{"compound": "BaCaCu2Si2", "space_group": "Pmm2", "system": "on the lattice of BaCaAu2Si2", "method": "PBEsol", "calculated energy band gap [eV]": 0.00}
{"compound": "SnZrSe4", "space_group": "P-3m1, no. 164", "system": "keeping the ZrSnS4 lattice", "method": "HSE06", "calculated energy band gap [eV]": 0.45}
{"compound": "SnPb2GeF8", "space_group": "P4mm, no. 99", "method": "HSE06@PBE", "calculated energy band gap [eV]": 4.37}
{"compound": "Al2GaBAs4", "space_group": "Cm, no. 8", "system": "under uniaxial strain of +2.4% in the [100] direction", "method": "HSE06@PBE", "calculated energy band gap [eV]": 0.92}
{"compound": "o-hafnium dioxide", "space_group": "Pca21, no. 29", "method": "PBE", "calculated energy band gap [eV]": 4.35, "experiment": "HfO2 (monoclinic, P21/c): band gap = 6.0 eV (approximate)"}
{"compound": "zinc-blende boron nitride", "method": "HSE06", "calculated energy band gap [eV]": 5.81, "experiment": "band gap = 6.4 eV (zincblende, 300 K)"}
{"compound": "hexagonal GST-147", "space_group": "P-3m1, no. 164", "system": "+2% biaxial strain in (0001), no Poisson relaxation", "method": "HSE06@PBE", "remark": "doubtful: the step to a band edge, which was taken from another method's bands, may not hold here", "calculated energy band gap [eV]": 0.31, "experiment": "GeSb4Te7 (amorphous): optical gap = 0.5 eV (film, optical transmission)"}
{"compound": "Zn5MgSe3Te3", "space_group": "P3m1, no. 156", "system": "+2.25% shear deformation between [11-20] and [0001]", "method": "HSE06@PBE", "calculated energy band gap [eV]": 1.54}
{"compound": "SnPbSi2O8", "space_group": "Imm2", "system": "at 5 GPa", "method": "SCAN", "calculated energy band gap [eV]": 1.89}
{"compound": "BiPt2SrP", "space_group": "I4mm, no. 107", "method": "r2SCAN", "calculated energy band gap [eV]": 0.00}
{"compound": "SiGe", "space_group": "I-4m2, no. 119", "system": "biaxially strained by -2.4% in the (001) plane", "method": "HSE06@PBE", "calculated energy band gap [eV]": 0.79, "experiment": "Si0.5Ge0.5 (alloy, amorphous): optical gap = 1.43 eV (film, hydrogenated a-Si,Ge:H, about 50 at.% Ge, magnetron sputtered, Tauc plot)"}
{"compound": "rock-salt lithium hydride", "method": "PBEsol", "calculated energy band gap [eV]": 2.73}
{"compound": "GeBiSbTe4", "system": "free-standing 2D crystal, uniaxial strain of +2% in the sheet plane, transverse to the shortest primitive vector, no Poisson relaxation", "method": "HSE06", "calculated energy band gap [eV]": 0.45}
{"compound": "CsTaTe3", "space_group": "P63/mmc", "method": "PBE", "calculated energy band gap [eV]": 0.00}
{"compound": "Ta4SeTe", "system": "free-standing 2D crystal, +1.5% in-plane uniaxial strain perpendicular to the shortest lattice vector", "method": "PBE", "calculated energy band gap [eV]": 0.00}
{"compound": "cubic double perovskite strontium magnesium tungstate", "system": "under 2 GPa", "method": "r2SCAN", "calculated energy band gap [eV]": 3.27, "experiment": "Sr2MgWO6 (I4/m) at ambient pressure: optical gap = 3.6 eV (at room temperature, from the onset of optical absorption)"}
{"compound": "Nb2Zr2HfN5", "space_group": "R3m, no. 160", "system": "under uniaxial strain of +0.5% in the [0001] direction", "method": "PBE", "calculated energy band gap [eV]": 0.00}
{"compound": "Li7SbO6", "space_group": "R3", "system": "+1.2% shear strain between [1-100] and [11-20]", "method": "PBEsol", "calculated energy band gap [eV]": 3.70}
{"compound": "AlIn2P3", "space_group": "P3m1, no. 156", "method": "HSE06@PBE", "calculated energy band gap [eV]": 1.95}
{"compound": "Sn3SiGe4", "space_group": "Cm, no. 8", "method": "PBE0", "remark": "doubtful: the k-mesh, or the interpolation on it, may be too coarse", "calculated energy band gap [eV]": 0.46}
{"compound": "ringwoodite (magnesium orthosilicate)", "method": "HSE06", "calculated energy band gap [eV]": 6.91, "experiment": "Mg2SiO4 (forsterite, Pnma): band gap = 8.4 eV (single crystal)"}
{"compound": "barium ruthenate", "space_group": "Imma, no. 74", "system": "keeping the SrRuO3 lattice", "method": "PBE", "calculated energy band gap [eV]": 0.00}
{"compound": "Zr2PbCGe2", "space_group": "I-4m2, no. 119", "method": "r2SCAN", "calculated energy band gap [eV]": 0.00}
{"compound": "Sn6Mn6Sc", "space_group": "P6/mmm, no. 191", "system": "ISPIN = 1", "method": "r2SCAN", "calculated energy band gap [eV]": 0.00}